Calculated properties

[DFT (PBEsol)] high quartz (silicon(IV) oxide), +1.5% uniaxial deformation along [11̄00]: V/N = 13.9 Å3/atom [experiment: unstrained SiO2 (P6222): volume = 13.23 Å³/atom (diffraction)]
[PET-OMat-S (machine-learned potential)] MoVF₆Cl₂ (space group Fm3̄m, no. 225) (remark: not the ground state): G_VRH = 16.56 GPa, VRH Young's modulus = 46.82 GPa, elastic tensor component C11 = 170.1 GPa, elastic tensor component C12 = 50.75 GPa, elastic tensor component C44 = 4.22 GPa
[r2SCAN meta-GGA] Nb₂C (niobium hemicarbide) (space group P3̄m1, no. 164): N(E) within ~0.2 eV of EF = 0.346 states/eV per atom, mean Fermi velocity ⟨vF⟩ = 3.203 10⁵ m/s
[DFT (PBE)] fcc nickel, biaxially strained by +1.5% in the (001) plane: mass density = 8.841 g/cc, mean NN distance = 2.485 angstrom, shortest Ni–neighbor distance in the first coordination shell = 2.485 angstrom, maximum distance from Ni to its first-shell neighbors = 2.525 angstrom, (001) out-of-plane strain = -1.738 % [experiment: unstrained Ni (fcc, Fm-3m): density = 8.9 g/cm³ (298 K)]
[DFT (PBEsol)] Co2PGe (space group P-6m2): V/N = 12.3 Å3/atom
[GFN1-xTB (tight binding)] Al₂PAs (space group R3m, no. 160), biaxially strained by +2% in the (0001) plane: E_strained − E_unstrained = 7.372 meV per atom, mean in-plane stress (negative in compression) = 2.657 GPa
[DFT (PBE)] Ba₃PbMn₄O₁₂ (space group P3̄m1, no. 164) (remark: not the ground state): heat of formation = -2.00 eV atom⁻¹
[HSE06@PBE] W₃Se₅S, two-dimensional crystal (remark: doubtful): CBM depth below vacuum = 3.07 eV